Computed values

According to vdW-DF3-opt1, YFCl2 (P63/mmc) (same cell size and shape as YFBr2) (remark: without LO-TO splitting) has a highest phonon wavenumber at q = 0 (without LO–TO splitting) of 370 cm^-1.

According to HSE06, TaRuFe4 intermetallic (F-43m) (remark: doubtful; without LO-TO splitting) has a highest phonon wavenumber at q = 0 (without LO–TO splitting) of 436 cm^-1.

At the PET-OMat-S+D3(BJ) (machine-learned potential) level, In2Sb2S3Se3 (R3m) (remark: without LO-TO splitting) shows a highest phonon wavenumber at q = 0 (without LO–TO splitting) of 268 cm^-1.

According to MACE-MPA-0 (machine-learned potential), SnGe (tin germanide) (P-3m1) (remark: without LO-TO splitting) has a highest phonon wavenumber at q = 0 (without LO–TO splitting) of 218 cm^-1.

At the MACE-MPA-0 (machine-learned potential) level, Cu3N (copper nitride) (Pm-3m) ((110) biaxial strain, ε = +0.8%) (remark: without LO-TO splitting) shows a highest phonon wavenumber at q = 0 (without LO–TO splitting) of 596 cm^-1. In the lab, Cu3N (cubic anti-ReO3, Pm-3m) shows a highest zone-centre phonon of 629.1 cm⁻¹ (film, FTIR reflectivity and transmissivity).

According to r2SCAN, Ti3Os intermetallic (Immm) (remark: without LO-TO splitting) has a highest phonon wavenumber at q = 0 (without LO–TO splitting) of 285 cm^-1.

According to EAM (force field), NiCu3Ag2 (P-3m1) (+1% uniaxial strain along [0001]) (remark: without LO-TO splitting) has a highest phonon wavenumber at q = 0 (without LO–TO splitting) of 255 cm^-1.

According to HSE06, full-Heusler Co2FeAl (remark: without LO-TO splitting) has a highest phonon wavenumber at q = 0 (without LO–TO splitting) of 350 cm^-1.

According to PET-MAD-S 1.6 (machine-learned potential), MgPbCdSnTe4 (P2/m) (remark: without LO-TO splitting) has a highest phonon wavenumber at q = 0 (without LO–TO splitting) of 173 cm^-1.

At the MACE-MPA-0 (machine-learned potential) level, Ca3CdO4 (calcium cadmium oxide) (Pmmm) (remark: without LO-TO splitting) shows a highest phonon wavenumber at q = 0 (without LO–TO splitting) of 442 cm^-1.

According to r2SCAN, TiWC2 (titanium tungsten carbide) (R3m) (remark: without LO-TO splitting) has a highest phonon wavenumber at q = 0 (without LO–TO splitting) of 755 cm^-1.

At the SevenNet-l3i5 (machine-learned potential) level, La3RuZn2 (P4/mmm) (remark: without LO-TO splitting) shows a highest phonon wavenumber at q = 0 (without LO–TO splitting) of 129 cm^-1.

According to PBEsol, RhAlCu6 intermetallic (P4/mmm) (remark: without LO-TO splitting) has a highest phonon wavenumber at q = 0 (without LO–TO splitting) of 303 cm^-1.

According to PET-OMAD-S (machine-learned potential), Sn5S2Se3 (R-3m) (remark: without LO-TO splitting) has a highest phonon wavenumber at q = 0 (without LO–TO splitting) of 209 cm^-1.

According to PBEsol, NaScH4 (sodium scandium hydride) (Cmcm) (remark: without LO-TO splitting) has a highest phonon wavenumber at q = 0 (without LO–TO splitting) of 1467 cm^-1.

According to PBEsol, GeSi3C6 (Cm) (at 10 GPa) (remark: without LO-TO splitting) has a highest phonon wavenumber at q = 0 (without LO–TO splitting) of 1116 cm^-1.